DFT results

| crystal | symmetry | system | method | remark | result | lab value |
|---|---|---|---|---|---|---|
| CuGaTeSe | Cc, No. 9 | - | r2SCAN | - | shear modulus (Hill average) 29.98 GPa; Young's modulus (Hill average) 77.33 GPa; highest zone-centre vibration of the computed cell 234.2 cm⁻¹; energy of mixing from CuGaSe2 and CuGaTe2 in the I-42d structure 14.16 meV/atom; Poisson's ratio (Hill average) 0.290; longitudinal speed of sound in a polycrystal 4.191 km/s | - |
| LiAgO₂ | Pmna, No. 53 | constrained to the PdAgO₂ lattice | HSE06 | - | calculated smallest direct gap 2.167 eV | - |
| zinc indium selenide | P4̄2m, No. 111 | (001) in-plane biaxial strain of +1% | optB88-vdW+U | - | volume 27.8 Å³ per atom | unstrained ZnIn2Se4 (I-4): volume = 26.60 Å³/atom (diffraction) |
| RbGaBiH | P3m1, No. 156 | - | HISS+SOC | doubtful: the gap is so narrow that the bands may be crossed or inverted | calculated band gap 0.07 eV | - |
| Cs₃OI | Pm3̄m, No. 221 | - | PET-MAD-S 1.6 (machine-learned potential) | - | lowest optical phonon at the zone centre (negative if imaginary) -62.35 cm⁻¹ | - |
| RbLi₂As | R3̄m, No. 166 | - | MACE-MPA-0 (machine-learned potential) | - | shear modulus (Hill average) 14.17 GPa; Young's modulus (Hill average) 34.66 GPa; elastic constant C11 71.59 GPa; elastic constant C12 13.65 GPa; elastic constant C13 3.19 GPa; elastic constant C33 27.76 GPa | - |
| Sc₂InYN₄ | R3̄m, No. 166 | - | PBEsol | - | calculated smallest direct gap 1.500 eV | - |
| HfSeH2 | R3m | - | BLYP | doubtful | mean electronic relative permittivity 14.40; long-wavelength refractive index (mean over directions) 3.795 | - |
| 2H-aluminum phosphide | - | under 1 GPa | r2SCAN | - | lattice constant a 3.848 Å; lattice constant c 6.324 Å; density 2.374 g/cm³; mean distance to the nearest neighbour 2.359 Å; shortest distance from Al to its first shell of neighbours 2.359 Å; longest distance from Al to its first shell of neighbours 2.369 Å | AlP (cubic, F-43m) at ambient pressure: density = 2.4 g/cm³ (300 K) |
| ZrNiGe2 | P4/nmm | - | r2SCAN | - | volume 16.2 Å³ per atom | - |
| NbReMo₂Se₈ | Pmm2, No. 25 | (010) in-plane biaxial strain of +1.5% | r2SCAN+rVV10 | - | volume 21.2 Å³ per atom | - |
| In₃Ga₄P₆As | R3m, No. 160 | (0001) in-plane biaxial strain of -1.5% | PBEsol | - | calculated smallest direct gap 0.716 eV | - |